Relaxed structures from a DFT study of Be on Ti's site in PbTiO3 (P4mm)

They can include metastable forms and reference structures, such as a clean host or a free molecule. Learned potentials proposed many of the starting structures, and made any amorphous part.

A periodic cell (BeO36Pb12Ti11, charge -1, net moment 1 μB), relaxed in DD-RSH-CAM with forces of up to 0.23 eV/Å left:
60
Lattice="7.6846 -3.8423 4.4826 3.8423 7.6846 -4.4826 -3.8423 7.6846 4.4826" pbc="T T T"
O 3.848 5.819 -2.811
Ti 5.777 5.776 -2.388
O 1.914 1.965 -0.729
O 1.926 5.811 -0.678
O 5.835 5.811 -0.684
O 1.867 9.609 -0.58
Pb 7.632 3.859 0.123
Pb 0.002 7.681 0.114
Pb 3.901 7.702 0.096
Pb 3.836 11.546 0.094
Pb -0.012 11.573 0.131
Pb 0.063 0.159 0.245
Pb 3.694 3.751 0.226
Pb 0.077 3.766 0.268
Pb 7.648 7.727 0.318
O 2.026 -0.025 1.642
O 5.756 -0.011 1.635
O 3.889 1.832 1.646
O -0.243 1.95 1.648
O 1.926 4.06 1.621
O 7.611 5.783 1.633
O 1.904 7.718 1.593
O -0.016 9.624 1.612
O 3.864 9.607 1.607
O 1.934 11.545 1.6
O 7.647 1.904 1.679
O 5.72 3.834 1.737
O 9.497 3.848 1.685
O -0.042 5.814 1.711
O 3.866 5.859 1.686
O 5.787 7.705 1.738
Ti 1.908 9.619 2.038
Ti 9.583 1.947 2.109
Ti 1.923 5.814 2.136
Ti 5.759 1.894 2.171
Ti 5.712 5.747 2.168
Ti 9.546 5.755 2.171
Ti 5.744 9.64 2.17
Be 2.618 1.242 2.355
O 1.935 9.592 3.742
O 5.639 -1.915 3.774
O 2.352 1.512 3.845
O -1.899 5.793 3.849
O 5.69 1.882 3.876
O 1.925 5.812 3.868
O 5.741 5.767 3.879
O 5.702 9.663 3.871
Pb 0.026 7.68 4.516
Pb 3.801 3.786 4.583
Pb 3.801 7.702 4.603
O 0.003 5.721 6.041
O 1.905 3.827 6.093
O 5.727 3.862 6.121
O 3.822 5.768 6.128
O 5.759 7.717 6.108
O 5.635 0.043 6.191
O 3.818 1.964 6.209
Ti 5.731 5.787 6.534
Ti 5.757 1.978 6.626
Ti 1.899 5.775 6.562

A periodic cell (BeO36Pb12Ti11, charge -2), relaxed in DD-RSH-CAM with forces of up to 0.26 eV/Å left:
60
Lattice="7.6846 -3.8423 4.4826 3.8423 7.6846 -4.4826 -3.8423 7.6846 4.4826" pbc="T T T"
Pb 3.866 7.719 -4.317
O 3.835 5.745 -2.822
Ti 5.771 5.738 -2.313
O 1.905 1.913 -0.732
O 1.888 5.776 -0.681
O 5.774 5.743 -0.606
O 1.906 9.606 -0.616
Pb 7.584 7.768 0.045
Pb 3.939 11.404 0.032
Pb 7.685 3.87 0.141
Pb -0.015 7.658 0.14
Pb 0.014 11.545 0.133
Pb 3.842 7.648 0.188
Pb 0.126 3.774 0.284
Pb 3.752 3.755 0.321
O 7.714 1.92 1.615
O -0.007 9.604 1.644
O 5.833 -0.017 1.702
O 4.067 1.93 1.669
O 9.587 3.844 1.652
O 5.842 3.872 1.746
O 1.922 4.067 1.674
O -0.018 5.831 1.72
O 7.702 5.783 1.666
O 1.912 7.71 1.674
O 5.786 7.674 1.673
O 3.827 9.595 1.662
O 1.912 11.529 1.665
O 1.842 -0.012 1.807
O -0.008 1.849 1.798
O 3.878 5.811 1.788
Ti 9.607 1.917 2.106
Ti 1.902 9.625 2.118
Ti 5.75 9.593 2.069
Ti 5.823 1.914 2.185
Ti 1.912 5.816 2.217
Ti 5.792 5.76 2.171
Ti 9.593 5.778 2.156
Be 1.36 1.358 2.524
O 5.813 -1.989 3.792
O -1.99 5.81 3.802
O 1.948 9.609 3.815
O 5.788 9.625 3.775
O 1.771 1.78 3.922
O 5.799 1.918 3.916
O 1.905 5.771 3.946
O 5.819 5.782 3.881
Pb 3.748 3.739 4.498
Pb 3.818 7.672 4.607
Pb -0.081 7.81 4.777
O 3.828 1.913 6.066
O 1.905 3.823 6.069
O 5.737 3.841 6.095
O 3.837 5.734 6.085
O 5.749 7.686 6.101
O 5.8 -0.008 6.202
O -0.02 5.793 6.208
Ti 5.738 5.744 6.526
Ti 5.764 1.933 6.583
Ti 1.928 5.762 6.572

A periodic cell (BeO36Pb12Ti11, charge -1, net moment 1 μB), relaxed in DD-RSH-CAM with forces of up to 0.23 eV/Å left:
60
Lattice="7.6846 -3.8423 4.4826 3.8423 7.6846 -4.4826 -3.8423 7.6846 4.4826" pbc="T T T"
Pb 3.825 7.682 -4.436
O 3.828 5.732 -2.851
Ti 5.741 5.762 -2.324
O 1.92 1.919 -0.716
O 1.962 5.858 -0.67
O 5.727 5.812 -0.618
O 5.352 9.191 -0.614
O 1.965 9.583 -0.643
Pb 0.02 7.659 0.118
Pb 7.666 7.706 0.109
Pb 3.856 11.515 0.11
Pb 0.003 11.553 0.127
Pb 7.661 3.848 0.157
Pb 3.753 3.75 0.336
Pb 0.146 3.763 0.261
Pb 3.883 7.685 0.319
O 9.578 3.844 1.625
O 1.96 7.728 1.633
O 1.807 -0.049 1.683
O 5.836 -0.015 1.732
O -0.034 1.825 1.668
O 4.059 1.919 1.699
O 7.707 1.934 1.651
O 1.927 4.072 1.7
O 7.695 5.801 1.676
O -0.005 5.863 1.722
O 3.884 5.858 1.745
O 5.785 7.694 1.732
O 0.005 9.597 1.654
O 3.844 9.607 1.712
O 1.925 11.534 1.653
O 5.82 3.884 1.769
Ti 9.62 1.94 2.113
Ti 9.61 5.758 2.132
Ti 1.904 9.642 2.126
Ti 5.766 9.62 2.14
Ti 5.809 1.914 2.223
Ti 1.896 5.816 2.218
Ti 5.801 5.761 2.191
Be 1.233 1.232 2.381
O 5.778 -1.962 3.8
O -1.97 5.765 3.778
O 1.939 9.607 3.822
O 5.798 9.645 3.846
O 1.909 5.815 3.946
O 5.787 5.762 3.904
O 5.809 1.921 3.955
Pb 3.856 3.862 4.597
Pb 3.8 7.697 4.638
Pb -0.082 7.836 4.758
O 3.815 1.915 6.092
O 1.906 3.821 6.099
O 5.721 3.85 6.09
O 3.839 5.726 6.094
O 5.75 7.689 6.133
O 5.804 -0.011 6.163
O -0.029 5.783 6.189
Ti 5.765 5.772 6.546
Ti 5.771 1.925 6.558
Ti 1.908 5.775 6.58
